Cu(SO2)4(AsF6)2 (P21/c): calculated and measured properties

Volume: calculated: r²SCAN+rVV10 14.58 Å³/atom | measured: 15.56 Å³/atom (diffraction)